Simulation summary

r2SCAN predicts that HfRh$_6$SiP$_3$ (P$\bar{6}$) has a unit-cell parameter a of 6.971 Å and a cell length c of 3.682 Å. HSE06 gives a neutral Pb interstitial in Pb2CdSSe2 (I4mm) (30-atom cell) a calculated largest spacing between adjacent energy levels near the Fermi level of 0.673 eV and a calculated gap between the highest occupied and lowest unoccupied levels of 0.000 eV. HSE06 gives LaRuPd2Al4 (R-3m) an electronic DOS in a window of about ±0.4 eV centered on the Fermi energy of 0.324 states/eV per atom. r2SCAN+SOC predicts that HfZr$_4$C$_5$ (I4/mmm) (remark: doubtful: it includes the strain energy of another functional's geometry) has an E$_f$ of -1.08 eV per atom. r2SCAN predicts that a neutral silver-site vacancy (next to 8 Ag, 2 Al and 2 Cu) in Ag$_6$Cu$_5$Al (Amm2) (36-atom simulation cell) has a mean outward displacement of first-shell atoms from the defect site of -0.047 Å and a maximum atomic displacement in the host lattice of 0.151 Å. PBEsol+DMFT predicts that the (100) surface of FeCoGa (I4mm) (7.1 Å film) has a largest paramagnetic-state d-shell local moment at long times of 2.577 μ_B and a largest instantaneous d-electron local moment of 2.759 μ_B. HSE06 gives a neutral hydrogen interstitial in Ge$_7$SSe$_5$Te (Cm) (42-atom simulation cell) a calculated largest spacing between adjacent energy levels near the Fermi level of 0.358 eV and a calculated gap between the highest occupied and lowest unoccupied levels of 0.000 eV. r2SCAN+D3(BJ)-ATM+SOC gives a substitutional lithium impurity at the aluminum site in PdAl$_2$ (Fm$\bar{3}$m) (1 in every 32 substituted) (remark: doubtful) an electronic DOS in a window of about ±0.4 eV centered on the Fermi energy of 0.342 states/eV per atom. PBEsol gives Mn substituting for V in NbVO5 (Pnma) (1 in 4) a net spin magnetization integrated over the cell of 2 μ_B and a maximum site-projected spin moment of 1.270 μ_B. DD-PBE0 gives a substitutional lead impurity at the aluminum site (6-fold site) in MgGaAlO$_4$ (Cm) (1 in every 8 substituted) a calculated largest spacing between adjacent energy levels near the Fermi level of 2.392 eV, a calculated gap between the highest occupied and lowest unoccupied levels of 2.151 eV, a net spin magnetization integrated over the cell of 1 μ_B and a maximum site-projected spin moment of 0.309 μ_B. PBEsol predicts that a neutral uranium-site vacancy in UPdGa (P31m) (27-atom simulation cell) has an electronic DOS in a window of about ±0.4 eV centered on the Fermi energy of 1.802 states/eV per atom, a spin polarization near the Fermi level of 61.78 %, a net spin magnetization integrated over the cell of 16.4 μ_B and a maximum site-projected spin moment of 1.838 μ_B. HSE12s predicts that a (001)-oriented film of CdHfF$_6$ (ca. 8 Å thick, outermost fluorine exchanged for hydrogen) has a calculated E$_g$ (direct) of 4.358 eV. PBEsol predicts that a substitutional sodium impurity at the strontium site in Ruddlesden-Popper Sr$_2$TiO$_4$ (1 in every 10 substituted) (remark: doubtful: the moment doesn't fit the electron count, so bands are partly filled on this k-mesh) has a net spin magnetization integrated over the cell of 0.703 μ_B and a maximum site-projected spin moment of 0.065 μ_B. PBEsol predicts that the (0001) surface of trigonal Te (P3121) (11.9 Å film) has a calculated E$_g$ (direct) of 0.504 eV. When bulk Te (P3221) is measured, the band gap is 0.33 eV. PBEsol predicts that a substitutional nitrogen impurity at the carbon site in Ta$_3$ZnC$_2$ (P6$_3$/mmc) (1 in every 16 substituted) has an electronic DOS in a window of about ±0.4 eV centered on the Fermi energy of 0.402 states/eV per atom. MACE-MPA-0 (machine-learned potential) gives the (10$\bar{1}$0) surface plane of Mn$_5$Ni (P$\bar{6}$2m) (thickness t = 7.4 Å) a surface energy of 2.40 J/m2. HSE06 gives a substitutional silicon impurity at the phosphorus site in Na$_2$ThP$_2$ (P$\bar{3}$m1) (1 in every 18 substituted) a calculated largest spacing between adjacent energy levels near the Fermi level of 0.880 eV, a net spin magnetization integrated over the cell of 1 μ_B and a maximum site-projected spin moment of 0.184 μ_B. r2SCAN gives the (100) surface plane of Ag$_2$SnS$_2$Se (Cmc2$_1$) (thickness t = 18.3 Å) a conduction band minimum below the vacuum level of 4.58 eV. PBEsol predicts that the (11$\bar{2}$0) surface plane of UV$_2$O$_6$ (P$\bar{3}$1m) (thickness t = 7.4 Å) has a maximum site-projected spin moment of 1.252 μ_B. SCAN0 predicts that RaIn$_2$P$_2$ (P6$_3$/mmc) has a calculated largest spacing between adjacent energy levels near the Fermi level of 1.207 eV and a calculated gap between the highest occupied and lowest unoccupied levels of 1.207 eV. PBEsol+SOC predicts that the (101) surface plane of Ba$_3$Ni$_2$O$_6$ (I4/mmm) (thickness t = 3.8 Å) (remark: doubtful: it includes the strain energy of another functional's geometry) has a surface energy of 0.72 J/m2. PET-MAD-S 1.6 (machine-learned potential) predicts that CaZn$_3$Al (I4mm) has an elastic tensor component C$_{44}$ of 25.46 GPa, a ν$_H$ of 0.316, a v$_L$ (polycrystal) of 4.516 km s⁻¹, a v$_t$ (polycrystal) of 2.341 km s⁻¹ and a Debye temperature derived from elastic moduli of 292.9 K. r2SCAN+SOC gives a neutral hydrogen interstitial in Mg$_4$Pt$_2$Ag (R$\bar{3}$m) (28-atom cell, μ$_i$ = μ$_i$(pure element)) (remark: doubtful: it includes the strain energy of another functional's geometry) a formation energy of -0.06 eV. MS1 predicts that the (100) surface plane of LaBiTe (Pnma) (thickness t = 16.0 Å) (remark: doubtful: it includes the strain energy of another functional's geometry) has a surface energy of 0.95 J/m2.